Simulation summary

With PET-OMAD-S (machine-learned potential), we obtain for Y<sub>2</sub>IrIn [P4/mmm, No. 123] a V/N of 22.6 Å^3/atom. Calculations on CoSn [P2<sub>1</sub>/m, No. 11] (on the lattice of AuSn) with r²SCAN yield a mean NN distance of 2.558 angstrom and an average nearest-neighbor distance at the 8-coordinate Co site of 2.782 angstrom. With SevenNet-0 (machine-learned potential), we obtain for YZr<sub>2</sub>N<sub>3</sub> [I4/mmm, No. 139] (+1% biaxial strain in the (001) plane, other dimensions held) a frequency of the lowest Γ-point optical mode (negative values denote imaginary frequencies) of 124.6 cm⁻¹. With PBEsol, we obtain for Zn<sub>3</sub>SeTe<sub>2</sub> [Pmm2, No. 25] a computed energy band gap of 0.88 eV. With HSE06, we obtain for germanium telluride (GeTe) [R-3m, No. 166] a computed energy band gap of 0.00 eV. Experimentally, GeTe (amorphous) has an optical gap of 0.7 eV (298 K, Tauc extrapolation, optical absorption). With r²SCAN, we obtain for Ni<sub>4</sub>InSn<sub>7</sub> [Amm2, No. 38] a V/N of 18.6 Å^3/atom. With HSE06+D3(BJ), we obtain for HfPt<sub>4</sub>Se<sub>9</sub>Te [P3m1, No. 156] a V/N of 20.4 Å^3/atom. With r²SCAN, we obtain for ZrTa<sub>2</sub>VSi<sub>2</sub> [Cm, No. 8] a mass density of 9.646 g/cc, a mean NN distance of 2.594 angstrom, a unit-cell edge length a of 8.625 angstrom, a unit cell dimension b of 5.051 angstrom, a unit cell dimension c of 6.161 angstrom and a ∠(a, c) of the conventional cell of 134.1 deg. With rVV10, we obtain for Hg3Ga3TeSe2I3 [P31m] a Hill-averaged shear modulus G<sub>H</sub> of 12.17 GPa, a polycrystalline Young's modulus (Hill) of 31.43 GPa, a maximum phonon frequency at Γ (simulation cell) of 237.9 cm⁻¹, an enthalpy of mixing ΔH<sub>mix</sub> from the P3m1 end members HgGaTeI and HgGaSeI of -0.296 meV per atom and a Poisson's ratio (Voigt–Reuss–Hill average) of 0.291. With PBEsol, we obtain for In<sub>2</sub>GaAsSb<sub>2</sub> [P-4m2, No. 115] (at 4 GPa) a frequency of the lowest Γ-point optical mode (negative values denote imaginary frequencies) of 26.16 cm⁻¹. With mBJ, we obtain for MgYGaO<sub>4</sub> [Imma, No. 74] (on the lattice of MgScGaO4) a computed direct gap E<sub>g</sub>,dir of 5.121 eV. Calculations on Be<sub>2</sub>HgZnTe<sub>4</sub> [Pmm2, No. 25] with PET-OMAD-S (machine-learned potential) yield a formation energy from the elements of -0.28 eV/atom. Calculations on GaAl2N3 [P63mc] with PET-OMat-S (machine-learned potential) yield a mean κ<sub>lat</sub> (T = 300 K) of 137.8 W m⁻¹ K⁻¹, a κ<sub>lat</sub> ⊥ c at 300 K of 161.0 W m⁻¹ K⁻¹, a c-axis phonon thermal conductivity κ<sub>ph</sub> at T = 300 K of 91.33 W m⁻¹ K⁻¹ and an isotopically pure lattice thermal conductivity κ<sub>pure</sub> at 300 K, averaged over x, y and z of 144.5 W m⁻¹ K⁻¹. Calculations on AlGa<sub>2</sub>AsO<sub>7</sub> [Cm, No. 8] with PBEsol (remark: without LO-TO splitting) yield a highest-frequency Γ mode without LO–TO splitting of 969 cm⁻¹. With r²SCAN, we obtain for SrTaNO2 [P4mm] a static dielectric constant of 32.9. In experiments on SrTaNO2 (alloy, I4/mcm), the static permittivity is 80 (film, capacitance). With LDA, we obtain for La2C2N4IBr [Pm] (remark: doubtful) a harmonic average of the effective mass of holes over crystal directions of 0.736 m0. With PET-OMAD-S+D3(BJ) (machine-learned potential), we obtain for SnGeSe4 [C2/m] (remark: doubtful: it relaxed to a cell whose proportions differ from the given one's by over 8%) a bulk modulus B<sub>0</sub> of 49 GPa. Calculations on W<sub>4</sub>Se<sub>5</sub>STe<sub>2</sub> [Cm, No. 8] with r²SCAN+rVV10 yield a mass density of 9.032 g/cc, a mean NN distance of 2.532 angstrom, a unit-cell edge length a of 27.61 angstrom, a unit cell dimension b of 3.338 angstrom, a unit cell dimension c of 5.768 angstrom and a ∠(a, c) of the conventional cell of 101.3 deg. With PBEsol, we obtain for BiCuO<sub>4</sub> [Cmmm, No. 65] (-0.5% biaxial strain in the (001) plane) a frequency of the lowest Γ-point optical mode (negative values denote imaginary frequencies) of 109.1 cm⁻¹. With HSE06, we obtain for MnP-type PdSi [Pnma] (-2.4% uniaxial strain along [001]) a V/N of 14.5 Å^3/atom. As measured, unstrained PdSi (Pnma) has a volume of 14.51 Å³/atom (diffraction). With DD-RSH-CAM, we obtain for LaAgOSe [P4/nmm, No. 129] a computed direct gap E<sub>g</sub>,dir of 2.617 eV. Calculations on TaNiSi [F-43m, No. 216] (at 15 GPa) with r²SCAN (remark: without LO-TO splitting) yield a highest-frequency Γ mode without LO–TO splitting of 346 cm⁻¹. With HSE06, we obtain for MgCu<sub>2</sub>O<sub>4</sub> [Pmna, No. 53] a computed energy band gap of 1.84 eV. Calculations on LiLaAg2 [R-3m] with HSE06 (remark: without LO-TO splitting) yield a highest-frequency Γ mode without LO–TO splitting of 341 cm⁻¹.